Computed values

## C13H9N2O3ReS (P-1)
r2SCAN+rVV10 results
average volume per atom: 11.4 A^3/atom

## Au$_7$Pd$_4$Mn (P$\bar{1}$, No. 2)
r²SCAN results
average volume per atom: 16.4 A^3/atom

## Eu2Rh3Ga9 (Cmcm)
r²SCAN results
average volume per atom: 17.1 A^3/atom

## MgPt2Zn (I4/mmm)
r²SCAN results
average volume per atom: 14.7 A^3/atom

## Ga$_3$Gd$_5$ (P4/ncc, No. 130)
r²SCAN results
average volume per atom: 26.4 A^3/atom
measured: volume 26.46 Å³/atom (diffraction)

## Pt$_3$Pd$_3$Cr$_2$ (Pmmm, No. 47)
r²SCAN results
average volume per atom: 14.8 A^3/atom

## C$_{15}$H$_{12}$F$_2$N$_4$O (P$\bar{1}$, No. 2)
r2SCAN+rVV10 results
average volume per atom: 9.6 A^3/atom

## C$_{11}$H$_{15}$BINO$_4$ (P2$_1$, No. 4)
r2SCAN+rVV10 results
average volume per atom: 9.7 A^3/atom

## In$_2$Rh$_3$La (P6/mmm, No. 191)
r²SCAN results
average volume per atom: 20.7 A^3/atom

## InIr$_5$Ca$_2$Si$_2$ (P4/mbm, No. 127)
r²SCAN results
average volume per atom: 16.6 A^3/atom

## YPd3B (P4mm)
r²SCAN results
average volume per atom: 15.6 A^3/atom

## WVAsP (Pmn2$_1$, No. 31)
r²SCAN results
average volume per atom: 15.0 A^3/atom

## InPd$_2$SrGe (P4/nmm, No. 129)
r²SCAN results
average volume per atom: 21.3 A^3/atom

## WNb$_3$Te$_7$Se (R3m, No. 160)
r2SCAN+rVV10 results
average volume per atom: 26.4 A^3/atom

## Pb$_4$NaRb$_3$ (Cmcm, No. 63)
r²SCAN results
average volume per atom: 41.9 A^3/atom

## Os$_4$PrB$_4$ (P4$_2$/n, No. 86)
r²SCAN results
average volume per atom: 12.8 A^3/atom